Calculations on CdPb4S5 (I4/mmm) (+1% uniaxial strain along [100]) with DFT (PBEsol) yield a volume per atom of 24.8 Å^3/atom.
Calculations on V3Mo2Cr4 (P-3m1) (at 20 GPa) with DFT (PBEsol) yield a volume per atom of 11.8 Å^3/atom.
Calculations on epsilon-indium monoselenide (+2.4% strain applied along the [112̄0] axis) with HSE06+D3 yield a volume per atom of 30.4 Å^3/atom.
Calculations on Au9Li2Cu (Cmmm) with SevenNet-l3i5 (machine-learned potential) yield a volume per atom of 16.7 Å^3/atom.
Calculations on ZrIr7 (Fm-3m) with PET-OMat-S (machine-learned potential) yield a volume per atom of 15.1 Å^3/atom.
Calculations on double perovskite strontium aluminum tantalate (Fm3̄m) with DFT-LDA yield a volume per atom of 11.4 Å^3/atom.
With PET-OMat-S (machine-learned potential), we obtain for TaNb₃AsP₃ (Cm) (P = 10 GPa) a volume per atom of 15.7 Å^3/atom.
Calculations on InGaAs₂ (Imma) with PET-OMat-S (machine-learned potential) yield a volume per atom of 21.7 Å^3/atom.
With PET-MAD-S 1.6 (machine-learned potential), we obtain for Mg₅Pt₃ (Cmmm) a volume per atom of 16.5 Å^3/atom.
With r2SCAN meta-GGA, we obtain for Zr₃O (P6₃22) a volume per atom of 18.0 Å^3/atom. Experiment gives Zr3O (R-3c) a volume of 17.83 Å³/atom (diffraction).
With PET-OMat-S (machine-learned potential), we obtain for K₂HfHF₅ (Amm2) (P = 8 GPa) a volume per atom of 12.4 Å^3/atom.
Calculations on rhombohedral S (R-3) (at 4 GPa) with HSE06+D3 yield a volume per atom of 19.8 Å^3/atom. Measurements on S (R-3) at ambient pressure find a volume of 24.10 Å³/atom (diffraction).
With SevenNet-l3i5 (machine-learned potential), we obtain for PtNi₄Al₅ (P4/m) a volume per atom of 12.6 Å^3/atom.
Calculations on Ti₃NiS₆ (R3̄) (+1.5% strain applied along the [11̄00] axis) with DFT (PBEsol) yield a volume per atom of 16.1 Å^3/atom. Experimentally, unstrained Ti3NiS6 (R-3) has a volume of 16.95 Å³/atom (diffraction).
Calculations on Cu₃As₂O₈ (P1̄) (-0.75% strain applied along the [100] axis) with r2SCAN meta-GGA (remark: not the ground state) yield a volume per atom of 11.8 Å^3/atom. When unstrained Cu3As2O8 (P21/c) is measured, the volume is 11.85 Å³/atom (diffraction).
With HSEsol+SOC, we obtain for NbMo₅ (Cmmm) a volume per atom of 15.5 Å^3/atom.